{"compound": "rhombohedral Pb4SSe2Te", "space_group": "R3m", "method": "HISS+SOC", "theoretical smallest direct gap [eV]": 0.346}
{"compound": "Ga2AlP2As", "space_group": "I-4m2", "system": "-2.25% biaxial strain in the (001) plane, other dimensions held", "method": "HSE06", "theoretical smallest direct gap [eV]": 2.416}
{"compound": "monoclinic Lu2TaBiO8", "space_group": "C2", "method": "HSE06", "theoretical smallest direct gap [eV]": 3.102}
{"compound": "rhombohedral Sc3Ga2N5", "space_group": "R-3m", "method": "PBEsol", "theoretical smallest direct gap [eV]": 1.548}
{"compound": "orthorhombic bismuth metasilicate", "space_group": "Cmc21", "system": "-3% uniaxial strain along [100]", "method": "HSE06", "theoretical smallest direct gap [eV]": 3.840}
{"compound": "Cu2ZnSnSe4", "space_group": "I-42m", "system": "+1% biaxial strain in the (110) plane", "lab value": "unstrained Cu2ZnSnSe4 (I-4): band gap 1.0 eV (direct)", "method": "HSE06", "theoretical smallest direct gap [eV]": 0.556}
{"compound": "LaGeNO2", "space_group": "Imma", "method": "DD-r²SCANH", "theoretical smallest direct gap [eV]": 2.587}
{"compound": "tetragonal In3GaP4", "space_group": "P-4m2", "system": "on the lattice of In3GaAs4", "lab value": "In0.75Ga0.25P (P63mc): band gap 1.6 eV (nanostructure, 10 K, photoluminescence assigned to band-to-band emission)", "method": "HISS", "theoretical smallest direct gap [eV]": 1.213}
{"compound": "cubic Mg3ZnO4", "space_group": "Pm-3m", "system": "+1% biaxial strain in the (001) plane", "method": "HSE06", "theoretical smallest direct gap [eV]": 5.043}
{"compound": "Tl3VO4", "space_group": "Imm2", "system": "+1.5% uniaxial strain along [100], other dimensions held", "method": "LDA", "theoretical smallest direct gap [eV]": 2.525}
{"compound": "downeyite (selenious anhydride)", "system": "-1% biaxial strain in the (001) plane", "method": "HSE06+D3(BJ)", "theoretical smallest direct gap [eV]": 5.425, "energy relative to the unstrained cell [meV/atom]": 0.571, "mean in-plane stress, positive in tension [GPa]": -0.664}
{"compound": "orthorhombic tridymite (SiO2)", "space_group": "C2221", "system": "at 4.5 GPa", "lab value": "SiO2 (P42/mnm) at ambient pressure: optical gap 8.75 eV (single crystal, 290 K, optical absorption threshold)", "method": "HSE06", "theoretical smallest direct gap [eV]": 7.775}
{"compound": "rhombohedral RbTlSe", "space_group": "R3m", "system": "on the lattice of RbTlS", "method": "HSE06", "theoretical smallest direct gap [eV]": 2.036}
{"compound": "trigonal Cd3SSe2", "space_group": "P3m1", "method": "revM11", "theoretical smallest direct gap [eV]": 5.959}
{"compound": "triclinic Cd4Hg2S4TeSe", "space_group": "P1", "method": "HSE06", "theoretical smallest direct gap [eV]": 1.112}
{"compound": "rhombohedral SnGe4SSe4", "space_group": "R3m", "system": "-2% uniaxial strain along [0001]", "method": "LDA", "remark": "doubtful: it relaxed to a cell whose proportions differ from the given one's by over 8%", "theoretical smallest direct gap [eV]": 0.400}
{"compound": "Ba2AuO2I", "space_group": "R-3m", "method": "HSE06", "theoretical smallest direct gap [eV]": 3.467}
{"compound": "tetragonal ScAgTe2", "space_group": "P-421m", "method": "rSCAN", "theoretical smallest direct gap [eV]": 0.598}
{"compound": "zinc-blende gallium monoarsenide", "system": "+4.5% shear strain between [001] and [110]", "lab value": "unstrained GaAs (F-43m): band gap 1.42 eV (300 K, bulk)", "method": "r²SCAN+SOC", "theoretical smallest direct gap [eV]": 0.696}
{"compound": "triclinic Ga4Se3S5", "space_group": "P1", "system": "-2.4% biaxial strain in the (001) plane", "method": "DD-RSH-CAM", "theoretical smallest direct gap [eV]": 2.232}
{"compound": "rhombohedral Mg2Hg3S4Te", "space_group": "R3m", "method": "HLE17", "theoretical smallest direct gap [eV]": 0.146}
{"compound": "Lu2C3N6", "space_group": "R32", "system": "+0.75% biaxial strain in the (10-10) plane", "method": "AM05", "theoretical smallest direct gap [eV]": 3.496}
{"compound": "triclinic GaPSSe3", "space_group": "P1", "system": "+1.5% biaxial strain in the (001) plane", "method": "HISS", "theoretical smallest direct gap [eV]": 3.369}
{"compound": "La2S2BrI", "space_group": "Pmm2", "method": "LDA", "theoretical smallest direct gap [eV]": 2.735}